formula & space group & case & measured & theory & remark & result \\
\hline
alpha-quartz silica & P3₁21 & (0001)-plane biaxial strain: -2.4% & unstrained SiO2 (quartz, P3121): refractive index 1.55 (rounded), size of the birefringence 0.009 (amethyst quartz); unstrained SiO2 (α-quartz, P3121): electronic permittivity 2.4 & DFT-PBEsol & - & lowest optical phonon at the zone centre (negative if imaginary) 130.7 cm⁻¹; mean electronic relative permittivity 2.545; long-wavelength refractive index (mean over directions) 1.595; birefringence (extraordinary less ordinary index) 0.019 \\
Cs4IrPtF12 & P-3m1 & - & - & HSE06+D3(BJ) & - & largest spin moment on one atom 0.564 μB \\
trigonal Zn₅MgO₆ & P3m1 & (0001)-plane biaxial strain: -1% & - & PET-OMAD-S (machine-learned potential) & - & energy relative to the unstrained cell 1.680 meV/atom; mean in-plane stress, positive in tension -2.235 GPa \\
hexagonal Sn₂CoFe & P6/mmm & (0001)-plane biaxial strain: +3.6% & - & DFT-PBE & - & lattice constant a 5.476 Å; lattice constant c 8.566 Å; density 7.886 g/cm³; mean distance to the nearest neighbour 2.656 Å; shortest distance from Fe to its first shell of neighbours 2.717 Å; longest distance from Fe to its first shell of neighbours 2.738 Å \\
WSSe & - & sheet, +2% biaxial strain in its plane & - & DFT-PBEsol & doubtful & ionization energy 5.05 eV \\
ZrWSb2O2 & Cm & - & - & DFT-PBE & - & mean distance from the Sb site to its first shell of neighbours 2.826 Å \\
MgCdTe2 & I-42d & - & - & DFT (LDA) & - & volume 33.0 Å³/atom \\
Mn3Fe3GaBi & P-6m2 & -3% uniaxial strain along [0001] & - & DFT-PBE & - & net moment 1.41 μB/atom \\
cubic K2TeCl6 & Fm-3m & at 1 GPa & - & DFT-PBEsol & doubtful & hole mass (harmonic mean over directions) 1.652 m_e \\
cubic nickel disilicide & Fm3̄m & - & volume 13.17 Å³/atom (diffraction) & DFT-PBEsol & - & volume 13.0 Å³/atom \\
Heusler Ni₂FeSi & - & - & - & DFT-PBEsol & - & energy of formation -0.32 eV/atom \\
Nb2Mo4Co7 & R3m & - & - & DFT-PBE & - & net moment 0.08 μB/atom \\
monoclinic Sn₂Ba₃As₄ & P2₁/c & under uniaxial strain of +3.6% in the [001] direction & - & PET-MAD-S 1.6+D3(BJ) (machine-learned potential) & - & energy relative to the unstrained cell 6.519 meV/atom; uniaxial stress, positive in tension 1.832 GPa \\
pyrochlore indium germanate & - & - & In2Ge2O7 (C2/m): band gap 4.43 eV & PBEsol0 & - & theoretical smallest direct gap 3.763 eV \\
PbSrNb2O6 & P4/mmm & - & - & SevenNet-0 (machine-learned potential) & without LO-TO splitting & top optical phonon 597 cm-1 \\
tetragonal lithium zinc vanadate & P4₁22 & - & - & PBE+U & - & largest spin moment on one atom 0.000 μB \\